Crystal	Symmetry	Case	Functional	Remark	Highest Γ-point phonon frequency [cm⁻¹]	observed
YGe3	Cmcm	-1% [010] uniaxial strain	r²SCAN	without LO-TO splitting	262	-
AuAlS2	C2/c	(001) biaxial strain, ε = -0.75%	r²SCAN	without LO-TO splitting	454	-
MnGa	P213	at 15 GPa	HSE06	without LO-TO splitting	285	-
HgCd3Te4	Amm2	on the lattice of HgZn3Te4	HSE06	without LO-TO splitting	191	-
AgPbIrH6	P3m1	-	PBEsol	without LO-TO splitting	2014	-
open-framework Si (Si24)	-	under uniaxial strain of +1.6% in the [010] direction, other dimensions fixed	BEEF-vdW	without LO-TO splitting	508	unstrained Si (diamond, Fd-3m): highest zone-centre phonon 519.5 cm⁻¹ (Raman)
Sn3Pb2Si3	Amm2	at 2 GPa	HSE06	without LO-TO splitting	418	-
CaMgAgEu	F-43m	-	PET-OMat-S (machine-learned potential)	not the ground state; without LO-TO splitting	191	-
SrO	P63/mmc	on the lattice of BaO	vdW-DF2	without LO-TO splitting	261	unstrained SrO (Fm-3m): highest zone-centre phonon 224.2 cm⁻¹ (TO mode)
In3GaSbAs3	Amm2	+1.2% biaxial strain in the (100) plane	PBEsol	without LO-TO splitting	224	-
MgZn4Te5	I-4	-	r²SCAN	without LO-TO splitting	254	-
RuO2	Pa-3	-	PBEsol	without LO-TO splitting	626	RuO2 (rutile, P42/mnm): highest zone-centre phonon 716 cm⁻¹ (single crystal, B2g, highest of Raman-active modes only, Raman scattering)
zincblende MgSe	-	(110) biaxial strain, ε = -2.25%	PBEsol	without LO-TO splitting	282	-
LiCdPTe4	I-4	-1.6% [110] uniaxial strain	HSE06	without LO-TO splitting	375	-
ZrRh2Li	P4/mmm	-	PBEsol	without LO-TO splitting	456	-
NiCu3Ag2	P-3m1	+1% [0001] uniaxial strain	EAM (force field)	without LO-TO splitting	255	-
NbIrCo	P63/mmc	at 4 GPa	HSE06	without LO-TO splitting	251	-
CoPt2NiSi2	R3m	(0001) biaxial strain, ε = +0.75%	SevenNet-0 (machine-learned potential)	doubtful: it relaxed to a cell whose proportions differ from the given one's by over 8%; without LO-TO splitting	340	-
SrCaMgPAs	Cmc21	at 1 GPa	MACE-MPA-0 (machine-learned potential)	without LO-TO splitting	308	-
TlVF6	R-3m	in the TlTaF6 lattice	rVV10	without LO-TO splitting	616	-
Ti3InN	Pm-3m	(001) biaxial strain, ε = +1%	PBEsol	without LO-TO splitting	625	-
FrBiF6	R-3	-	SOGGA	without LO-TO splitting	531	-
Hf2SnS3Se3	P3m1	-	rVV10	without LO-TO splitting	325	-
K2PtTe2	Immm	-	PBEsol	without LO-TO splitting	188	-